Formula & Symmetry & Case & Method & Remark & Result & measured \\
\hline
hexagonal BI$_3$ & P6$_3$/m & - & HSE06+D3 & doubtful: two programs disagree under rev-vdW-DF2 & volume 43.7 Å3/atom & volume = 38.48 Å³/atom (diffraction) \\
monoclinic Al$_2$Si$_2$O$_7$ & P2$_1$/m & - & DD-r²SCANH & - & calculated band gap E$_g$ 8.31 eV & - \\
Sr2UMnO6 & Fm-3m & - & DFT (PBEsol) & - & net spin moment 0.50 μB/atom & - \\
Cd3BiCl3 & Pm & - & r2SCAN meta-GGA & - & formation energy -0.80 eV per atom & - \\
trigonal In$_3$GaN$_3$Sb & P3m1 & - & r²SCAN+rVV10 & - & formation energy -0.13 eV per atom & - \\
orthorhombic In$_2$AlAsSb$_2$ & F222 & [001] axis strained uniaxially by +3% & r2SCAN meta-GGA & - & volume 25.0 Å3/atom & - \\
orthorhombic Ta$_3$V$_3$N$_{10}$ & Amm2 & (001)-plane biaxial strain: +1% & r2SCAN meta-GGA & - & maximum first-shell Ta–neighbour separation r$_{max}$ 2.154 Å; ε$_{zz}$ (z normal to the (001) plane) -0.808 % & - \\
orthorhombic Zr$_2$Si$_2$CGe$_3$ & Cmm2 & - & r2SCAN meta-GGA & - & volume 18.7 Å3/atom & - \\
W2Ti & Cmcm & on the lattice of W2Mo & r²SCAN+SOC & - & DOS within ~0.2 eV of E$_F$ 0.872 states/eV per atom & - \\
monoclinic CaV$_3$O$_8$ & C2/m & - & optB88-vdW & - & DOS within ~0.4 eV of E$_F$ 0.303 states/eV per atom; spin polarization near the Fermi level 91.86 %; maximum local spin moment 0.846 μ_B & - \\
Ru4Co4Si3Ge & Pm & - & HSE06 hybrid DFT & doubtful: it includes the strain energy of another functional's geometry & formation energy -0.40 eV per atom & - \\
trigonal Fe$_6$CN$_2$ & P-31m & under 20 GPa pressure & optB88-vdW & - & DOS within ~0.2 eV of E$_F$ 1.092 states/eV per atom; spin polarization near the Fermi level -34.55 %; maximum local spin moment 1.052 μ_B & - \\